| Formula | Space group | System | measured | Functional | Remark | Result |
|---|---|---|---|---|---|---|
| Bi2ScAlO6 | R3 | - | - | DFT (PBEsol) | - | enthalpy of formation -2.3 eV per atom |
| CoAuCu | P3m1 | - | - | DFT (PBEsol) | - | net magnetization 0.6 Bohr magnetons per atom |
| CaLaGaSi | Amm2 | - | - | HSE06 hybrid DFT | - | calculated E_gap 0.0 eV |
| Nb2Co | I4/mcm | - | - | optB88-vdW | - | calculated E_gap 0.0 eV |
| BaIn2Te4 | P4/nbm | - | - | HSE06 hybrid DFT | - | calculated E_gap 1.6 eV |
| HgIn₄P₄S | R3m | - | - | TASK | - | hole eff. mass (directional harmonic avg.) 0.234 m0 |
| PbAg2Se2 | P-3m1 | - | - | r2SCAN meta-GGA | - | lowest ω_opt(Γ) (< 0 if imaginary) 41.94 1/cm |
| MgMn2O3 | C2/m | - | - | HSE06 hybrid DFT | - | average volume per atom 10 Å3/atom |
| Zn₂SeTe | R3m | +2% biaxial strain in the (0001) plane | - | SevenNet-0 (machine-learned potential) | - | average volume per atom 27 Å3/atom |
| SrInSnH | P3m1 | - | - | r2SCAN meta-GGA | - | average electron effective mass 0.20 m0 |
| TaRu₂Ti | Fm3̄m | - | - | RPA@r²SCAN | - | enthalpy of formation -0.5 eV per atom |
| PdNi₃Ge₂ | P4mm | - | - | HSE06 hybrid DFT | - | average DOS within approximately ±0.2 eV of the Fermi level 0.136 states/eV per atom |
| AlSb | P4₂/mnm | - | AlSb (cubic, F-43m): formation enthalpy -50.2 kJ/mol, or -0.26 eV/atom (298 K) | r²SCAN+D3(BJ) | doubtful: it includes the strain energy of another functional's geometry | enthalpy of formation -0.2 eV per atom |
| Ca₂Os₂Ge₂C | C2/m | - | - | HISS | - | lowest ω_opt(Γ) (< 0 if imaginary) 113.0 1/cm |
| Ag₂HgGeTe₄ | I4̄ | +0.75% biaxial strain in the (001) plane | - | r2SCAN meta-GGA | - | lowest ω_opt(Γ) (< 0 if imaginary) 20.00 1/cm |
| zinc-blende InSb | F-43m | -1% uniaxial strain along [110] | - | PET-OMAD-S+D3(BJ) (machine-learned potential) | - | strain energy per atom 0.626 meV/atom; uniaxial stress (tension positive) -0.605 GPa |
| Nb₃Ta | Fm3̄m | - | - | r2SCAN meta-GGA | - | calculated E_gap 0.0 eV |
| In₄AlP₅ | I4̄m2 | - | - | GFN1-xTB (tight binding) | - | modulus of rigidity (Hill average) 26.16 GPa; aggregate Young's modulus Y (VRH) 69.71 GPa; single-crystal elastic constant C11 110.5 GPa; single-crystal elastic constant C12 42.06 GPa; single-crystal elastic constant C13 57.71 GPa; single-crystal elastic constant C33 88.18 GPa |
| SrMgZnGa₂ | I4̄m2 | at 1 GPa | - | r2SCAN meta-GGA | - | average DOS within approximately ±0.2 eV of the Fermi level 0.389 states/eV per atom |
| Pb₃SeTe₂ | C2/c | - | - | r2SCAN meta-GGA | - | average volume per atom 33 Å3/atom |
| AgCNS | R3m | +1.5% uniaxial strain along [1-100] | unstrained AgCNS (C2/c): volume 18.00 Å³/atom (293 K, diffraction) | MACE-MPA-0 (machine-learned potential) | - | average volume per atom 23 Å3/atom |
| zinc-blende MgSe | F-43m | +2.4% biaxial strain in the (001) plane | unstrained MgSe (zincblende, F-43m): band gap 4.0 eV | HSE12 | - | calculated direct gap Eg,dir 3.778 eV |
| CSi₂ | I4̄m2 | - | - | DFT (PBEsol) | - | single-crystal elastic constant C33 289.0 GPa; single-crystal elastic constant C44 89.07 GPa; ν_VRH 0.300; HV (empirical estimate) 10.86 GPa; polycrystalline longitudinal elastic wave velocity vl 9.271 km s⁻¹; vt (polycrystal) 4.952 km s⁻¹ |
| InGa₅BSb₇ | R3m | - | - | PET-OMat-S+D3(BJ) (machine-learned potential) | - | lowest ω_opt(Γ) (< 0 if imaginary) 21.20 1/cm |